First-principles data

| formula | space group | case | theory | remark | result | experiment |
|---|---|---|---|---|---|---|
| trigonal ordered W0.75Mo0.25STe | P3m1, no. 156 | neutral vacancy on the Te sublattice (site 3 of 4), 36-atom cell, from the pure elements | PBE | doubtful: it includes the strain energy of another functional's geometry | energy of formation 1.59 eV | - |
| hexagonal ZrSeTe | P-6m2, no. 187 | As replacing Te, 12.5% As | rev-vdW-DF2 | doubtful: the average over energy may be far from the value at the Fermi level itself, and can even change the other way | electronic density of states near the Fermi level (within about 0.4 eV) 0.501 states/eV per atom | - |
| Mg2Ga3AlO8 | R-3m | - | PBEsol | - | heat of formation -2.45 eV per atom | - |
| monoclinic ordered In0.75Ga0.25Te0.25Se0.75 | Cm, no. 8 | sheet, 2 layers | PBE+D3 | - | calculated Eg 0.97 eV | - |
| alpha-V2O5 | Pmmn | - | r2SCAN | - | atomic volume 12.6 Å³ per atom | volume 12.91 Å³/atom (diffraction) |
| orthorhombic CrVMgO4 | Imma, no. 74 | - | PBEsol | - | a-axis length 5.814 Å; lattice parameter b 5.960 Å; c-axis lattice parameter 8.286 Å | - |
| trigonal Mg3P2 | P-3m1, no. 164 | (11-20) face, 10.3 Å film | PBEsol+D3 | doubtful: it includes the strain energy of another functional's geometry | surface energy per unit area 1.24 J m-2 | - |
| tetragonal Ta2CaPbO6 | I-42m, no. 121 | N replacing O (2-fold site), 16.7% N | optB88-vdW | - | electronic density of states near the Fermi level (within about 0.4 eV) 0.236 states/eV per atom | - |
| wurtzite AlP | - | - | r2SCAN+D3(BJ)-ATM | - | calculated Eg 2.29 eV | AlP (F-43m): band gap 2.45 eV (300 K, indirect) |
| TaN | - | (10-10) film, about 8 Å thick | revPBE | - | electronic density of states near the Fermi level (within about 0.2 eV) 0.366 states/eV per atom | - |
| orthorhombic TiBaO3 | Cmm2, no. 35 | N replacing O (6-fold site), under +2.4% of biaxial strain in the (110) plane, 1 in 18 | PBE | - | calculated largest energy gap near the Fermi level 0.897 eV; calculated energy gap between occupied and unoccupied states 0.755 eV | undoped TiBaO3 (P4mm): band gap 3.05 eV (ceramic, 298 K) |
| nadorite (PbSbO2Cl) | - | (100) face, 11.4 Å film | r2SCAN+rVV10 | - | E_vac − E_CBM 4.20 eV | - |
| rhombohedral WSSe | R3m, no. 160 | sheet, 3 layers | HSE06@PBE | doubtful | E_vac − E_CBM 2.97 eV | - |
| monoclinic SnSSe | C2/m, no. 12 | sheet, 2 layers | PBE+D3(BJ) | - | nearest-neighbor distance averaged over all atoms 2.629 Å; height difference Δz between the highest and lowest atoms 9.202 Å; average spacing between neighboring layers 5.950 Å | - |
| trigonal ZnHg2S2Se | P3m1, no. 156 | - | PBE | - | a-axis length 4.157 Å; c-axis lattice parameter 10.35 Å; D_calc 6.533 g cm⁻³; nearest-neighbor distance averaged over all atoms 2.519 Å; shortest interatomic distance d_min 2.476 Å | - |
| HfTiN2 | Pmmn | (001) surface, 5.3 Å film | LDA | - | calculated Eg 0.00 eV | - |
| orthorhombic CoReP | Pnma, no. 62 | (010) face, 7.6 Å film | vdW-DF-C09 | doubtful: it includes the strain energy of another functional's geometry | surface energy per unit area 2.91 J m-2 | - |
| tetragonal CuSnO2 | P4mm, no. 99 | sheet, 1 layer | PBE+D3(BJ) | - | cleavage energy 0.36 J m-2 | - |
| tetragonal Si3C | P-4m2, no. 115 | Sb replacing Si (next to 4 Si), 3.33% Sb | GFN1-xTB (tight binding) | - | electronic density of states near the Fermi level (within about 0.4 eV) 0.079 states/eV per atom | - |
| monoclinic Cd4BeSe2Te3 | Cm, no. 8 | (010) face, 6.5 Å film | LAK | - | ionization potential 5.72 eV | - |
| orthorhombic VOCl | Pmmn, no. 59 | sheet, 1 layer | PBE+D3(BJ) | doubtful: differences from other cells or methods may come from unequal k-meshes, smearings or other settings | height difference Δz between the highest and lowest atoms 5.202 Å; lattice parameter b 3.730 Å | - |
| BN | - | Si replacing N in a sheet, 1 in 16 | HSE06@PBE | doubtful | E_vac − E_CBM 4.04 eV | - |
| Cd4ZnHgTe6 | Pm | - | PET-OMAD-S (machine-learned potential) | - | incompressibility 41 GPa | - |
| tetragonal Th2N2Se | I4/mmm, no. 139 | P replacing Se, 1 in 5 | PBEsol | - | a-axis length 3.970 Å; c-axis lattice parameter 12.44 Å; ⟨d⟩ from the doped site to its 22 NNs 3.694 Å; relative variation of the volume per atom -1.003 % | - |